Computed values

[PET-OMat-S (machine-learned potential)] aluminium arsenide (AlAs), (001) biaxial strain, ε_∥ = -3%, ε_⊥ = 0 (remark: without LO-TO splitting): highest phonon wavenumber at q = 0 (without LO–TO splitting) = 375 cm⁻¹ [experiment: unstrained AlAs (zinc blende, F-43m): highest zone-centre phonon 363 cm⁻¹ (Raman)]
[MACE-MPA-0 (machine-learned potential)] Zn2GaAl3O8 (R-3m): bulk modulus B = 184 GPa
[PW91] MgCu2 (Fd-3m), at 15 GPa: calculated band gap = 0.00 eV [experiment: MgCu2 (Fd-3m) at ambient pressure: band gap 0 eV (metallic, no gap)]
[DFT-PBEsol] 10H-ZnS (P63mc), -0.8% biaxial strain in the (10-10) plane: average volume per atom = 19.1 Å³/atom [experiment: unstrained ZnS (10-layer polytype, P63mc): volume 19.76 Å³/atom (diffraction)]
[DFT-PBE] Zr2Fe3Ge (P63/mmc), uniaxial strain ε = +1% along [0001]: average volume per atom = 14.9 Å³/atom
[DFT-PBE] SbTe4 (P4/mcc): average volume per atom = 33.9 Å³/atom
[DFT-PBE] PTeAsSe2, nanosheet, uniaxially strained in-plane by +6%, normal to a shortest lattice vector (remark: doubtful): electron work function = 4.62 eV
[DFT-PBEsol] HfNb7N8 (Pmmm): average volume per atom = 10.6 Å³/atom
[DFT-r2SCAN] In2NP (P3m1), biaxial ε_∥ = +1.6%, (10-10) plane: average volume per atom = 20.7 Å³/atom
[PBEsol+D3(BJ)] Ca3CSe (Pm-3m): average volume per atom = 22.3 Å³/atom
[PET-OMAD-S (machine-learned potential)] V6Cu2CO (P4/mmm), biaxial ε_∥ = +1.5%, (001) plane: E_strained − E_unstrained = 6.432 meV atom⁻¹, average in-plane stress (σ_xx + σ_yy)/2 (tensile > 0) = 5.802 GPa
[LAK] CaIn2AsP (P63mc): electron effective mass m* = 0.25 m0
[DFT-r2SCAN] Ti3Hf2C2N3 (Imm2), biaxial ε_∥ = +2%, (001) plane: maximum first-shell bond length around hafnium = 2.316 Å, ε_⊥ (normal to the (001) plane) = -0.947 %
[PBE+D3(BJ)] Hg2Sb2Te5 (P-3m1): formation enthalpy = -0.11 eV/atom
[MACE-MPA-0 (machine-learned potential)] ordered CdS0.5Se0.5 (P3m1), biaxial ε_∥ = -2.4%, (0001) plane: average volume per atom = 27.4 Å³/atom
[PET-OMat-S (machine-learned potential)] GaS (F-43m) (remark: doubtful: it includes the strain energy of another functional's geometry): total-energy difference E − E_R-3m = 434.8 meV atom⁻¹
[DFT-PBE] Ni2AlAs (Pmc21), biaxial ε_∥ = -3%, (010) plane: unit cell dimension a = 3.487 Å, b lattice parameter = 5.921 Å, cell parameter along the c axis = 5.159 Å, ρ_calc = 6.839 g cm⁻³, mean NN distance = 2.350 Å, minimum distance from Al to its nearest neighbors = 2.391 Å
[DFT-PBE] HfZr2SiO8 (I-4) (remark: doubtful: it includes the strain energy of another functional's geometry): formation enthalpy = -3.20 eV/atom
[rigid-ion Morse (force field)] fluorite-type germanium oxide: total-energy difference E − E_Pccn = 707.2 meV atom⁻¹
[PW91] Lu2Sc2Si3 (P-6m2), pressure: 2 GPa: density of electronic states g(E) within roughly 0.2 eV on either side of the Fermi level = 0.732 states/eV per atom
[DFT-PBEsol] TiSiC2 (P3m1), P3m1-ordered, unlike-pair fraction 12%: calculated band gap = 0.65 eV
[DFT-PBEsol] TiNbSi2 (Pmmm), uniaxial strain ε = -3% along [010]: calculated band gap = 0.00 eV
[GFN1-xTB (tight binding)] SnSi5Ge6 (Pmm2), uniaxial strain ε = -1% along [100]: E_strained − E_unstrained = 0.719 meV atom⁻¹, stress along the uniaxial loading direction (positive for tension) = -0.985 GPa
[GW (G0W0 from PBEsol)] anatase-type ZrO2 (I41/amd), -1.5% uniaxial strain along [001]: calculated lowest direct bandgap = 5.920 eV [experiment: unstrained ZrO2 (monoclinic, P21/c): smallest direct gap 5.3 eV (electron energy loss spectroscopy)]
[DFT-PBE] calcium yttrium aluminate (CaYAlO4) (I4mm): formation enthalpy = -3.21 eV/atom
[DFT-r2SCAN] Ba2ZrTiO6 (P4/mmm): average volume per atom = 13.9 Å³/atom
[rev-vdW-DF2] Ga2NP (P-3m1): formation enthalpy = 0.26 eV/atom
[PET-OMAD-S (machine-learned potential)] BeCd3S2Se2 (P3m1): average volume per atom = 23.6 Å³/atom
[DFT-PBE] LaAgOTe (P3m1): unit cell dimension a = 4.299 Å, cell parameter along the c axis = 6.597 Å, ρ_calc = 6.139 g cm⁻³, mean NN distance = 2.477 Å
[DFT-PBEsol] Ti4C3N (Pm-3m): ρ_calc = 5.154 g cm⁻³, mean NN distance = 2.135 Å, unit cell dimension a = 4.269 Å, avg. NN distance at the Ti site (6 neighbors) = 2.135 Å
[SCAN] Ti3Ta3Al2C4 (P-3m1): density of electronic states g(E) within roughly 0.4 eV on either side of the Fermi level = 0.274 states/eV per atom
[PBE+U] Cd3Co3B4O12 (R3): average volume per atom = 12.3 Å³/atom